DFT results

We ran DFT (LDA) on Ta3W5 [Pmmm] and found that its calculated E_gap is 0.00 eV. When a sheet of MgAl2H8 [P-3m1] (3 layers) is calculated with PBE+D3(BJ), the calculated E_gap is 4.52 eV. When an ultrathin sheet of ordered Hf0.75Ti0.25S2 [P-3m1] (layer count 1) is calculated with DFT-PBE, the calculated E_gap is 0.73 eV. When the (010) surface of YTlBr4 [Cmmm] (5.2 Å film) is calculated with DFT-PBEsol, the calculated E_gap is 3.25 eV. When the (10-10) ordered ZnS0.5Se0.5 surface [P6_3mc] (16.8 Å thick film) is calculated with PBE0@PBE, the calculated E_gap is 3.38 eV. We ran DFT-PBE on zinc-blende BP [F-43m] and found that its calculated E_gap is 1.25 eV. Experiment gives it a band gap of 2.0 eV (300 K). We ran revTPSS on the (010) tin monosulfide surface [Pnma] (8.0 Å thick film) and found that its calculated E_gap is 1.15 eV. When bulk SnS (orthorhombic (GeS-type, Pnma)) is measured, the band gap is 1.16 eV (single crystal, 20 K, x-polarised optical absorption). We ran GLLB-SC on SnGeSe2 [Pmc21] and found that its calculated E_gap is 1.24 eV. When La4N3F3 [P2/m] is calculated with DFT-HSE06, the calculated E_gap is 2.41 eV. We ran optB88-vdW on an ultrathin sheet of TaSnSe2S2 [Pm] (layer count 1) and found that its calculated E_gap is 0.00 eV. We ran DFT-PBEsol on the (10-10) surface of wurtzite AlP [P63mc] (10.0 Å film) and found that its calculated E_gap is 1.74 eV. Experimentally, bulk AlP (zincblende, F-43m) has a band gap of 2.45 eV (298 K, indirect). We ran PBEsol+D3(BJ) on an ultrathin sheet of ordered Sn0.5Si0.25Ge0.25SeS and found that its calculated E_gap is 0.40 eV.